Computed values

1. Ti2N2O in Cmc2_1: PBE atomic volume 16.7 Å3/atom
2. w-BAs, -1% biaxial strain parallel to (0001): GFN1-xTB (tight binding) atomic volume 12.8 Å3/atom [measured: unstrained BAs (F-43m): volume 13.63 Å³/atom (diffraction)]
3. Sn2Si3C2Ge3 in R3m, +1.2% biaxial strain in the (0001) plane: PBEsol atomic volume 19.4 Å3/atom
4. ordered Sc0.5Al0.5N in P-3m1, +0.75% biaxial strain parallel to (0001): PET-OMAD-S (machine-learned potential) atomic volume 9.8 Å3/atom
5. WC-type MoP, -1% biaxial strain parallel to (0001): revPBE atomic volume 14.5 Å3/atom [measured: unstrained MoP (P-6m2): volume 14.35 Å³/atom (diffraction)]
6. NaSrTa2O6 in Cmmm: LAK atomic volume 12.9 Å3/atom
7. ordered GeS0.5Se0.5 in Pmn2_1: rev-vdW-DF2 atomic volume 22.2 Å3/atom
8. Pt2PdRuSi4 in Pm: PBE atomic volume 14.9 Å3/atom
9. SnSi2 in Cm, uniaxially strained by +3.6% along [100]: PBEsol atomic volume 24.7 Å3/atom
10. brownmillerite Sr2Fe2O5 in Ima2, spin-restricted: PBE atomic volume 12.8 Å3/atom [measured: Sr2Fe2O5 (Ima2): volume 13.57 Å³/atom (diffraction)]
11. Cd2Zn2STe3 in Pm: Stillinger-Weber (force field) atomic volume 28.5 Å3/atom
12. Zn5S2SeTe2 in F222: PBE atomic volume 24.4 Å3/atom
13. PbRu2ZrO6 in P4/mmm: LDA (remark: doubtful) atomic volume 11.4 Å3/atom
14. Ti2Si3C3Sn2 in R3m: rev-vdW-DF2 atomic volume 15.4 Å3/atom
15. Mg2Zn3O5 in I-4m2, at 6 GPa: MACE-MPA-0+D3(BJ) (machine-learned potential) atomic volume 11.5 Å3/atom
16. NbMoRu6 in P4/mmm, +2% biaxial strain parallel to (001): PET-OMat-S (machine-learned potential) atomic volume 14.8 Å3/atom
17. HfZrSiGeO8 in I-4m2: MACE-MPA-0 (machine-learned potential) atomic volume 11.6 Å3/atom
18. wurtzite BeTe, -1.5% biaxial strain parallel to (0001): vdW-DF-cx atomic volume 21.9 Å3/atom
19. TiSnS4 in P3m1: SevenNet-0+D3(BJ) (machine-learned potential) atomic volume 20.5 Å3/atom
20. Hg6ZnSeTe6 in R3m, uniaxially strained by -1% along [0001]: Stillinger-Weber (force field) atomic volume 31.8 Å3/atom
21. BaPbTi2O6 in Pmm2, +3% biaxial strain parallel to (100): PBE atomic volume 14.5 Å3/atom
22. MnZnTe2 in Cm, +0.75% biaxial strain parallel to (010): MACE-MPA-0 (machine-learned potential) atomic volume 31.7 Å3/atom
23. Ni2Cu3Al3 in C2/m, +3% biaxial strain parallel to (010): LDA atomic volume 12.2 Å3/atom
24. NiI3O9 in P3: PBE+U atomic volume 15.1 Å3/atom